Task: estimate the DFT-HSE06 result for the (11-20) surface of ScAu2AgGa2 (P-3m1) (8.9 Å film).
Answer: density of states N(E) averaged over approximately E_F ± 0.2 eV 0.404 states/eV per atom

Task: estimate the DFT-PBEsol result for the (001) facet of potassium gold chloride (KAuCl4) (P21/c) (12.0 Å film).
Answer: surface energy σ 0.11 J m-2

Q: What does LDA (VWN) give for ordered Hf0.5Zr0.5Si (P4/mmm)?
A: The density of states N(E) averaged over approximately E_F ± 0.2 eV is 0.249 states/eV per atom and the mean Fermi speed is 3.813 10⁵ m/s.

Task: estimate the AM05 result for Bi substituting for Pb in NaPbIrH6 (F-43m) (1 in 4) (remark: doubtful).
Answer: net spin magnetic moment per cell 0.174 Bohr magnetons and largest atomic spin magnetic moment 0.037 Bohr magnetons

Q: What does DFT-PBEsol give for a Nb-on-Ti substitution in L21 TiCo2Al (1 in 8)?
A: The density of states N(E) averaged over approximately E_F ± 0.4 eV is 0.583 states/eV per atom, the spin polarization near E_F is 38.60 %, the net spin magnetic moment per cell is 8.809 Bohr magnetons and the largest atomic spin magnetic moment is 0.645 Bohr magnetons.

Q: What does DFT-PBEsol give for a neutral Ag vacancy (11-fold site) in silver indium fluoride (Ag5InF8) (I-4) (28-atom cell, from the pure elements)?
A: The formation energy is 0.31 eV.

Task: estimate the r2SCAN+D3(BJ) result for a neutral In vacancy (site 5 of 5) in In5AlPSb5 (P1) (36-atom cell, from the pure elements) (remark: doubtful).
Answer: formation energy 2.35 eV

Task: estimate the BEEF-vdW result for Ga substituting for Cd (site 1 of 2) in MgCd3Te4 (I-42m) (1 in 12) (remark: doubtful: the moment doesn't fit the electron count, so bands are partly filled on this k-mesh).
Answer: net spin magnetic moment per cell 0.501 Bohr magnetons and largest atomic spin magnetic moment 0.106 Bohr magnetons

Q: What does DFT-HSE06 give for Mn7PdN2 (P4/mmm)?
A: The largest atomic spin magnetic moment is 4.235 Bohr magnetons.

Task: estimate the DFT (LDA) result for the (10-11) facet of Ag2CuAl2 intermetallic (R-3m) (9.9 Å film).
Answer: density of states N(E) averaged over approximately E_F ± 0.2 eV 0.325 states/eV per atom

Q: What does PET-OMAD-S (machine-learned potential) give for Sc2MoGa5 intermetallic (I4mm)?
A: The lowest q = 0 optical phonon frequency ν_opt (minus sign if imaginary) is 65.77 cm^-1.

Task: estimate the r2SCAN+rVV10 result for nickel boride (NiB) (Pnma).
Answer: cell volume per atom 7.9 Å3/atom
As measured, NiB (Cmcm) has a volume of 8.02 Å³/atom (diffraction).

Task: estimate the DFT-r2SCAN result for a P-on-Se substitution in cadmium indium aluminum selenide (CdInAlSe4) (I-4) (1 in 20).
Answer: lattice constant a 5.982 Å, cell parameter along the c axis 10.97 Å, mean dopant–neighbour distance over the 3 closest atoms 2.468 Å and ΔV/V (per-atom volumes) 0.092 %

Q: What does rev-vdW-DF2 give for a Sb-on-Te substitution (site 3 of 3) in W2Mo2S5Te3 (P3m1) (1 in 9)?
A: The theoretical HOMO-LUMO gap is 0.000 eV.

Task: estimate the DFT-HSE06 result for the (100) facet of palladium gold telluride (Pd5Au2Te) (I4/mmm) (6.1 Å film) (remark: doubtful: it includes the strain energy of another functional's geometry).
Answer: surface energy σ 1.07 J m-2

Task: estimate the MACE-MPA-0 (machine-learned potential) result for MgCuSiO4 (Imma).
Answer: formation energy per atom -2.13 eV per atom

Task: estimate the DFT-r2SCAN result for a (100)-oriented PdGeBi surface (C2/m) (13.1 Å film).
Answer: theoretical VBM–CBM gap 0.00 eV

Task: estimate the mBEEF result for HoFe3BC (P63/mmc).
Answer: net spin moment 1.15 μ_B/atom

Q: What does r2SCAN+D3(BJ)-ATM+SOC give for Ti6PdSn (Pm-3)?
A: The density of states N(E) averaged over approximately E_F ± 0.4 eV is 1.117 states/eV per atom.

Q: What does TM give for a Ba-on-La substitution in lanthanum iron oxide (La3Fe5O12) (Ia-3d) (1 in 12) (remark: doubtful)?
A: The net spin magnetic moment per cell is 59 Bohr magnetons and the largest atomic spin magnetic moment is 3.760 Bohr magnetons.

Q: What does vdW-DF-cx give for a (100) film of HfNb2Si2 (about 10 Å thick (on the ordered crystal's own axes), with Ti for the outermost Nb)?
A: The density of states N(E) averaged over approximately E_F ± 0.2 eV is 0.757 states/eV per atom, the spin polarization near E_F is -1.22 % and the largest atomic spin magnetic moment is 0.239 Bohr magnetons.

Task: estimate the DFT-PBEsol result for the (100) surface of LaMn2GeSi (I4mm) (4.0 Å film).
Answer: density of states N(E) averaged over approximately E_F ± 0.2 eV 0.780 states/eV per atom, spin polarization near E_F -14.16 % and largest atomic spin magnetic moment 2.876 Bohr magnetons

Task: estimate the DFT-PBEsol result for a (11-20)-oriented Ti4C2PSe surface (P-6m2) (6.4 Å film).
Answer: surface energy σ 2.36 J m-2

Q: What does r2SCAN+SOC give for the (001) facet of CrPd4 intermetallic (I4/m) (3.9 Å film) (remark: not the ground state)?
A: The surface energy σ is 1.72 J m-2.

Q: What does DFT-r2SCAN give for Ba2In (Pnma)?
A: The cell volume per atom is 44.2 Å3/atom.

Q: What does DFT (LDA) give for Ta3MoS6Se2 (Imm2)?
A: The density of states N(E) averaged over approximately E_F ± 0.4 eV is 0.551 states/eV per atom.

Q: What does DFT-PBEsol give for the (100) surface of Pb2HgS3 (C2/m) (18.0 Å film)?
A: The surface energy σ is 0.39 J m-2.

Task: estimate the r2SCAN+SOC result for Ru substituting for Rh (next to 8 Ti) in Ti3MoRh2 (P-3m1) (1 in 12) (remark: doubtful: it includes the strain energy of another functional's geometry).
Answer: substitution energy E_sub 0.20 eV

Q: What does DFT-PBEsol give for cesium copper arsenide (Cs5CuAs2) (R-3m)?
A: The theoretical widest gap in the density of states around E_F is 0.771 eV and the theoretical HOMO-LUMO gap is 0.771 eV.

Q: What does r2SCAN+SOC give for VPt4 intermetallic (C2/m)?
A: The density of states N(E) averaged over approximately E_F ± 0.4 eV is 1.036 states/eV per atom.

Task: estimate the DFT-r2SCAN result for C substituting for N in HfN (P63/mmc) (1 in 24).
Answer: density of states N(E) averaged over approximately E_F ± 0.4 eV 0.231 states/eV per atom

Q: What does DFT-HSE06 give for a neutral Zr vacancy (3-fold site) in zirconium sulfide (Zr5S2) (P-1) (28-atom cell, S-rich) (remark: doubtful: it includes the strain energy of another functional's geometry)?
A: The formation energy is 1.15 eV.